Calculated properties

## monoclinic Ge2Sc2Te5 (Cm)
MACE-MPA-0 (machine-learned potential) results
average volume per atom: 29.8 A^3/atom

## orthorhombic ordered Ge0.5Si0.5O2 (Ima2)
PBE results
average volume per atom: 20.9 A^3/atom

## tetragonal ordered Si1.5Sn0.5C (I-4m2), under 20 GPa pressure
PBE results
average volume per atom: 13.3 A^3/atom

## monoclinic CoCuGeSi (Pm)
PBEsol results
average volume per atom: 12.9 A^3/atom

## orthorhombic hafnium cobalt platinum silicide (Hf2CoPt3Si4) (C222)
PBE results
average volume per atom: 15.4 A^3/atom

## tetragonal ordered Al0.5Ga0.5P (P-4m2)
GFN1-xTB (tight binding) results
average volume per atom: 22.0 A^3/atom

## trigonal RhCo4Ni intermetallic (P3m1), uniaxial strain ∥ [1-100]: +0.75%
PBEsol results
average volume per atom: 11.1 A^3/atom

## monoclinic calcium zirconate (CaZrO3) (Cm), (010) plane strained biaxially by -2.4%
r2SCAN results
average volume per atom: 12.7 A^3/atom
experimental value: unstrained CaZrO3 (Pm-3m): volume = 12.99 Å³/atom (diffraction)